Formula, Space group, System, Method, Remark, Result, lab value
rock-salt niobium(IV) carbide, "Fm-3m, no. 225", -, r2SCAN, -, volume per atom 11.3 Å3/atom, volume 11.16 Å³/atom (diffraction)
zinc-blende gallium(III) phosphide, -, -, HSEsol, without LO-TO splitting, highest phonon wavenumber at q = 0 (without LO–TO splitting) 371 cm^-1, "highest zone-centre phonon 366 cm⁻¹ (300 K, infrared reflectivity)"
ordered Mg0.75Cd0.25S, "P-43m, no. 215", -, r2SCAN, -, electronic part of the relative permittivity (εel) 4.14, -
Mg3ZnS4, Pmn21, -, a fit to the RPA's screening (on r²SCAN's bands), -, screening wave vector 1.21 Å⁻¹, -
RbBiSiS4, "P21/c, no. 14", (10-2) surface plane, r2SCAN, -, specific surface energy 0.17 J m-2, -
Zr3Zn3N, "Fd-3m, no. 227", -, r2SCAN, -, formation energy from the elements -0.85 eV per atom, -
Mg2InPN4, "Pmn21, no. 31", -, HSE06, -, formation energy from the elements -0.74 eV per atom, -
kesterite Cu2ZnGeTe4, -, -, HSE06+D3, -, calculated direct band gap 0.96 eV; calculated density 6.18 g/cc; energy above the convex hull of competing phases -5 meV/atom, "Cu2ZnGeTe4 (stannite, I-42m): density 6.067 g/cm³ (300 K, X-ray)"
Pt3Au, Pm-3m, -, r2SCAN, -, formation energy from the elements 0.05 eV per atom, -
Ag2InGaTe2Se2, "C2, no. 5", temperature: 300, HSE06, -, "phonon thermal conductivity in the direction of highest conductivity at 300 K from HSE06 Boltzmann transport calculations 1.03 W/m·K; average isotopically pure lattice thermal conductivity at 300 K (BTE, HSE06) 0.92 W/m·K; HSE06-BTE ratio of four-phonon to total scattering for heat-conducting modes at T = 300 K 25.9 %; phonon mean free path at which the normalized cumulative κL reaches 0.5 (BTE with HSE06, T = 300 K) 47.9 nm; κph(300 K) along a from HSE06 Boltzmann transport calculations 1.01 W/m·K; lattice thermal conductivity along the b axis at 300 K from the Boltzmann transport equation with HSE06 0.83 W/m·K", -
ordered ZnSe0.2S0.8, "I-4, no. 82", -, G0W0 with spin-orbit coupling, -, calculated bandgap 3.47 eV, -
CaMn2O4, "Fddd, no. 70", -, "harmonic phonons (r²SCAN+U, with PBEsol+U's Born charges)", -, "softest zone-centre optic mode frequency (r²SCAN+U, negative when imaginary) -71 cm^-1; ω_max(Γ) (r2SCAN+U, no LO-TO splitting) 640 cm^-1; lowest phonon frequency at cell-doubling wave vectors (r2SCAN+U, negative if imaginary) 41 cm^-1; imaginary soft-mode frequency from r2SCAN with a Hubbard U correction (most negative value, 0 if none) -71 cm^-1; upper limit of the r²SCAN+U phonon spectrum 715 cm^-1", -